Calculated properties

With DFT-PBEsol, we obtain for B1 AlN a Hill shear modulus of 227.2 GPa, a VRH-averaged elastic modulus E of 529.0 GPa, a C$_{11}$ of 453.2 GPa, a C$_{12}$ of 167.2 GPa and a C$_{44}$ of 310.0 GPa. Experiment gives AlN (P63mc) a shear modulus of 131 GPa (ceramic, average over several tests, plate impact tests). Experiment gives AlN (phase not stated) a Young's modulus of 310 GPa (ceramic, liquid-phase sintered). Calculations on AgMg (R-3m) with EAM (force field) (remark: doubtful: it relaxed to a cell whose proportions differ from the given one's by over 8%) yield a Hill shear modulus of 19.47 GPa, a VRH-averaged elastic modulus E of 53.06 GPa, a C$_{11}$ of 104.5 GPa, a C$_{12}$ of 53.15 GPa, a C$_{13}$ of 39.50 GPa and a C$_{33}$ of 106.6 GPa. Calculations on ZrTiO4 (P63mc) with DFT-PBEsol yield a Hill shear modulus of 14.60 GPa, a VRH-averaged elastic modulus E of 41.53 GPa, a ν (Hill average) of 0.422, a longitudinal wave velocity of the polycrystalline aggregate of 7.234 km s⁻¹, a speed of sound (shear waves, polycrystal) of 2.659 km s⁻¹ and a Debye temperature from elastic wave velocities of 298.8 K. Experiment gives ZrTiO4 (alloy, Pbcn) a Young's modulus of 161 GPa (impulse excitation on ceramics of several porosities). With PET-OMat-S (machine-learned potential), we obtain for bct Sn (I4/mmm) (remark: doubtful: it relaxed to a cell whose proportions differ from the given one's by over 8%) a Hill shear modulus of 7.32 GPa, a VRH-averaged elastic modulus E of 20.93 GPa, a C$_{11}$ of 56.64 GPa, a C$_{12}$ of 51.20 GPa, a C$_{13}$ of 31.28 GPa and a C$_{33}$ of 107.7 GPa. In experiments on Sn (I41/amd), the shear modulus is 19 GPa (single crystal) and the Young's modulus is 49.9 GPa (cast).